DFT results

## BAs [P63/mmc]
GFN1-xTB (tight binding) results
remark: without LO-TO splitting
ω_max(Γ): 862 cm-1
experiment: BAs (zinc blende, F-43m): highest zone-centre phonon 698 cm⁻¹ (single crystal, 294 K, Raman spectroscopy)

## antifluorite Na₂Te, +2.4% uniaxial strain parallel to [111]
PW91 results
remark: without LO-TO splitting
ω_max(Γ): 155 cm-1

## Mg5Se2Te3 [R3m]
PET-OMAD-S (machine-learned potential) results
remark: without LO-TO splitting
ω_max(Γ): 307 cm-1

## Ta₃HfO₈ [#47]
SevenNet-l3i5 (machine-learned potential) results
remark: without LO-TO splitting
ω_max(Γ): 620 cm-1